{"formula": "WTiO4", "sg": "#65", "case": "under biaxial strain of -0.5% in the (100) plane", "xc": "GGA-PBEsol", "length of lattice vector a [Å]": 6.634, "lattice parameter b [Å]": 6.817, "lattice parameter c [Å]": 2.821, "calculated density [g/cm³]": 7.699, "mean NN distance [Å]": 1.963, "shortest O nearest-neighbour distance [Å]": 1.952}
{"formula": "Hf2ZrCN2", "sg": "Imm2", "case": "-1% biaxial strain in the (001) plane", "xc": "LDA", "length of lattice vector a [Å]": 3.170, "lattice parameter b [Å]": 4.474, "lattice parameter c [Å]": 9.681, "calculated density [g/cm³]": 11.81, "mean NN distance [Å]": 2.231, "shortest Zr nearest-neighbour distance [Å]": 2.237}
{"formula": "cubic ScPb2TaO6", "xc": "GGA-PBE", "length of lattice vector a [Å]": 8.195, "calculated density [g/cm³]": 8.886, "mean NN distance [Å]": 2.190, "observed": "a = 8.136 Å (powder X-ray diffraction)"}
{"formula": "beta-LiAl", "sg": "Fd-3m", "case": "at 7.5 GPa", "xc": "r²SCAN", "length of lattice vector a [Å]": 6.086, "calculated density [g/cm³]": 1.999, "mean NN distance [Å]": 2.635, "shortest Al nearest-neighbour distance [Å]": 2.635, "largest Al–ligand distance in the first coordination shell [Å]": 2.635, "relative volume change [%]": -11.07, "observed": "LiAl (δ, cubic, Fd-3m) at ambient pressure: density 1.725 g/cm³; LiAl (δ, cubic, Fd-3m) at ambient pressure: a = 6.37 Å"}
{"formula": "Mo6Mn4Ru5", "sg": "#136", "xc": "GGA-PBE", "length of lattice vector a [Å]": 9.462, "lattice parameter c [Å]": 4.855}
{"formula": "LaAuAl3", "sg": "#107", "case": "at 6 GPa", "xc": "GGA-PBEsol", "length of lattice vector a [Å]": 4.249, "lattice parameter c [Å]": 10.69, "calculated density [g/cm³]": 7.172, "mean NN distance [Å]": 2.613, "shortest La nearest-neighbour distance [Å]": 3.165, "largest La–ligand distance in the first coordination shell [Å]": 3.896, "observed": "LaAuAl3 (I4mm) at ambient pressure: a = 4.366 Å (295 K)"}
{"formula": "Se5Te", "sg": "#5", "case": "under biaxial strain of -3% in the (010) plane", "xc": "PBE+D3(BJ)", "length of lattice vector a [Å]": 12.30, "lattice parameter b [Å]": 4.222, "lattice parameter c [Å]": 6.927, "calculated density [g/cm³]": 5.801, "mean NN distance [Å]": 2.484, "shortest Te nearest-neighbour distance [Å]": 2.643}
{"formula": "ordered W0.5Mo0.5Te2", "case": "two-dimensional crystal", "xc": "GGA-PBE", "length of lattice vector a [Å]": 3.568, "lattice parameter b [Å]": 6.181, "mean NN distance [Å]": 2.744, "geometric thickness (center to center of the outermost atoms) [Å]": 3.631}
{"formula": "TiVO4", "sg": "#8", "case": "+2% uniaxial deformation along [010]", "xc": "GGA-PBE", "length of lattice vector a [Å]": 12.05, "lattice parameter b [Å]": 3.828, "lattice parameter c [Å]": 6.502, "calculated density [g/cm³]": 3.757, "mean NN distance [Å]": 1.840, "shortest Ti nearest-neighbour distance [Å]": 1.773}
{"formula": "Ti3Ni3Al2", "sg": "#6", "case": "under biaxial strain of -1% in the (001) plane", "xc": "GGA-PBEsol", "length of lattice vector a [Å]": 5.008, "lattice parameter b [Å]": 4.128, "lattice parameter c [Å]": 5.328, "calculated density [g/cm³]": 5.887, "mean NN distance [Å]": 2.482, "shortest Al nearest-neighbour distance [Å]": 2.477}
{"formula": "Nb5MoN6", "sg": "#187", "case": "under biaxial strain of +0.8% in the (0001) plane", "xc": "GGA-PBEsol", "length of lattice vector a [Å]": 2.949, "lattice parameter c [Å]": 16.99, "calculated density [g/cm³]": 8.367, "mean NN distance [Å]": 2.209, "shortest N nearest-neighbour distance [Å]": 2.184, "largest N–ligand distance in the first coordination shell [Å]": 2.225}
{"formula": "Li6CdIn5", "sg": "#156", "case": "under biaxial strain of -1.6% in the (0001) plane", "xc": "GGA-PBEsol", "length of lattice vector a [Å]": 4.659, "lattice parameter c [Å]": 11.72, "calculated density [g/cm³]": 5.486, "mean NN distance [Å]": 2.843, "shortest Cd nearest-neighbour distance [Å]": 2.815, "largest Cd–ligand distance in the first coordination shell [Å]": 2.878}
{"formula": "NaYIr5Ag5", "sg": "#35", "case": "at 9 GPa", "xc": "GGA-PBEsol", "length of lattice vector a [Å]": 5.216, "lattice parameter b [Å]": 9.156, "lattice parameter c [Å]": 8.657, "calculated density [g/cm³]": 12.95, "mean NN distance [Å]": 2.608, "shortest Na nearest-neighbour distance [Å]": 2.726}
{"formula": "B2NP", "sg": "#187", "xc": "r²SCAN+rVV10", "length of lattice vector a [Å]": 2.909, "lattice parameter c [Å]": 7.191, "calculated density [g/cm³]": 2.099, "mean NN distance [Å]": 1.679, "shortest N nearest-neighbour distance [Å]": 1.679, "largest N–ligand distance in the first coordination shell [Å]": 1.679}
{"formula": "Pb4S2SeTe", "sg": "#6", "case": "under biaxial strain of +0.75% in the (100) plane", "xc": "rev-vdW-DF2", "length of lattice vector a [Å]": 4.357, "lattice parameter b [Å]": 4.389, "lattice parameter c [Å]": 12.49, "calculated density [g/cm³]": 7.644, "mean NN distance [Å]": 2.935, "shortest S nearest-neighbour distance [Å]": 2.848}
{"formula": "Ga4As3Bi", "sg": "#25", "case": "under biaxial strain of -0.75% in the (001) plane", "xc": "r²SCAN", "length of lattice vector a [Å]": 4.089, "lattice parameter b [Å]": 8.198, "lattice parameter c [Å]": 5.873, "calculated density [g/cm³]": 6.010, "mean NN distance [Å]": 2.485, "shortest As nearest-neighbour distance [Å]": 2.440}
{"formula": "Mn4Ni3Pd", "sg": "Im-3m", "xc": "LDA", "length of lattice vector a [Å]": 5.716, "calculated density [g/cm³]": 8.929, "mean NN distance [Å]": 2.475, "shortest Mn nearest-neighbour distance [Å]": 2.475, "largest Mn–ligand distance in the first coordination shell [Å]": 2.475}
{"formula": "Ta6Cr3Fe3C2", "sg": "Imm2", "xc": "GGA-PBE", "length of lattice vector a [Å]": 8.056, "lattice parameter b [Å]": 8.089, "lattice parameter c [Å]": 11.44}
{"formula": "ZnGeN2", "sg": "P-6m2", "case": "at 3 GPa", "xc": "PBE+D3(BJ)", "length of lattice vector a [Å]": 3.236, "lattice parameter c [Å]": 5.485, "calculated density [g/cm³]": 5.542, "mean NN distance [Å]": 1.868, "shortest N nearest-neighbour distance [Å]": 1.868, "largest N–ligand distance in the first coordination shell [Å]": 1.868}
{"formula": "ZrSnS4", "sg": "#10", "case": "at 4 GPa", "xc": "PBE+D3(BJ)", "length of lattice vector a [Å]": 5.429, "lattice parameter b [Å]": 3.587, "lattice parameter c [Å]": 6.292, "calculated density [g/cm³]": 4.586, "mean NN distance [Å]": 2.534, "mean bond length between the Zr site and its 6 nearest neighbours [Å]": 2.549}
{"formula": "BaAl2HfO6", "sg": "P4/mmm", "xc": "GGA-PBE", "length of lattice vector a [Å]": 3.775, "lattice parameter c [Å]": 7.524, "calculated density [g/cm³]": 7.214, "mean NN distance [Å]": 2.011}
{"formula": "Fe6PdNi", "sg": "#123", "case": "under biaxial strain of -4.5% in the (001) plane", "xc": "GGA-PBEsol", "length of lattice vector a [Å]": 3.714, "lattice parameter c [Å]": 6.772, "calculated density [g/cm³]": 8.889, "mean NN distance [Å]": 2.480, "shortest Pd nearest-neighbour distance [Å]": 2.582, "largest Pd–ligand distance in the first coordination shell [Å]": 3.386}
{"formula": "HfZr2TiO8", "sg": "#6", "case": "-0.5% uniaxial deformation along [001]", "xc": "GGA-PBEsol", "length of lattice vector a [Å]": 6.365, "lattice parameter b [Å]": 3.949, "lattice parameter c [Å]": 9.415, "calculated density [g/cm³]": 3.766, "mean NN distance [Å]": 1.933, "shortest O nearest-neighbour distance [Å]": 1.800}
{"formula": "Si4C3Ge", "sg": "#8", "case": "+2% uniaxial deformation along [001]", "xc": "GGA-PBEsol", "length of lattice vector a [Å]": 10.95, "lattice parameter b [Å]": 3.143, "lattice parameter c [Å]": 5.913, "calculated density [g/cm³]": 3.655, "mean NN distance [Å]": 1.950, "shortest Si nearest-neighbour distance [Å]": 1.869}